{"formula": "hexagonal BaIn₄La", "sg": "P6₃/mmc", "case": "no spin", "xc": "r²SCAN", "V/N [A^3/atom]": 33}
{"formula": "La3NiO6", "sg": "P2/m", "xc": "r²SCAN", "V/N [A^3/atom]": 15}
{"formula": "monoclinic CO₂Ti₃", "sg": "C2/m", "xc": "GGA-PBE", "V/N [A^3/atom]": 10}
{"formula": "tetragonal LiMnNiSi", "sg": "P4/nmm", "xc": "r²SCAN", "V/N [A^3/atom]": 12}
{"formula": "Na2RuVO6", "sg": "Fm-3m", "xc": "r²SCAN", "V/N [A^3/atom]": 11}
{"formula": "trigonal Cu₃O₂Tl", "sg": "P-3m1", "xc": "r²SCAN", "V/N [A^3/atom]": 16}
{"formula": "orthorhombic zinc silicon nitride", "xc": "GGA-PBE", "V/N [A^3/atom]": 11}
{"formula": "rhombohedral strontium magnesium tungstate", "sg": "R-3", "xc": "r²SCAN", "V/N [A^3/atom]": 12}
{"formula": "tetragonal CdGaInTe₄", "sg": "I-4", "xc": "HSE06+D3", "V/N [A^3/atom]": 32}
{"formula": "trigonal BaMg₅P₄", "sg": "P-3m1", "xc": "r²SCAN", "V/N [A^3/atom]": 22}
{"formula": "AlB2-type holmium diboride", "xc": "GGA-PBE", "V/N [A^3/atom]": 12, "experiment": "volume 11.85 Å³/atom (diffraction)"}
{"formula": "orthorhombic Ni₃Rb₂Te₄", "sg": "Fmmm", "xc": "r²SCAN", "V/N [A^3/atom]": 30}